First-principles data

L12 Pd3Ti (Pm-3m, #221), (001)-plane biaxial strain: -1% | MEAM (force field) | atomic volume: 15 Å³/atom [measured: unstrained Pd3Ti (Pm-3m): volume 13.94 Å³/atom (diffraction)]
orthorhombic copper germanium selenide (Imm2, #44) | PET-OMAD-S (machine-learned potential) | incompressibility: 68 GPa
InSnNi (Imma, #74) | SevenNet-0 (machine-learned potential) | incompressibility: 87 GPa
V4AuCuC2 (P-6m2) | PET-MAD-S 1.6 (machine-learned potential) | formation enthalpy: -0.4 eV/atom
GaHgCdCsSe4 (C2, #5) | r2SCAN+D4 | m_e*: 0.24 m0
TaRuSb (F-43m) | SCAN+rVV10 | formation enthalpy: -0.5 eV/atom
Hf4AsGeN2 (P-6m2, #187) | r2SCAN meta-GGA | formation enthalpy: -1.3 eV/atom
AcScTeO6 (P312) | r2SCAN+D3(BJ) | static k value: 13
AlTaW4 (Cmmm) | LDA (VWN) | electronic DOS in a window of about ±0.2 eV centered on the Fermi energy: 0.891 states/eV per atom
PtZn2SrGe (I4mm, #107) | DFT (PBEsol) | c33: 128.7 GPa | c44: 35.63 GPa | polarization-averaged intraband plasma energy: 4.943 eV | basal-plane Drude plasma energy ħω_p: 4.529 eV | intraband plasma frequency ω_p (E ∥ c): 5.679 eV | (ρλ)_avg over directions: 15.32 10⁻¹⁶ Ω m²
ZnLu2C (P63/mmc, #194) | PET-OMat-S (machine-learned potential) | atomic volume: 20 Å³/atom
TiAg5 (P4/mmm) | r2SCAN meta-GGA (remark: doubtful: a missing or small moment may come from starting with too little spin, or none) | volumetric mass density: 9.470 g/cc | mean distance to the closest neighbouring atom: 2.870 Å | cell parameter a: 2.870 Å | c-axis length: 12.50 Å | average nearest-neighbor distance at the 12-coordinate Ti site: 2.883 Å
Zn3BeTe4 (I-42m, #121), (001)-plane biaxial strain: -2% | DSH | theoretical electronic band gap: 2.9 eV
RbCsHOI (Cm, #8) | r2SCAN meta-GGA (remark: doubtful) | reciprocal of the direction-averaged inverse hole effective mass: 2.911 m0
MgCaAsI (R-3m, #166), in the unit cell of CaMgSbI | DD-RSH-CAM | theoretical electronic band gap: 3.3 eV
zinc-blende SiGe | vdW-DF-cx | atomic volume: 22 Å³/atom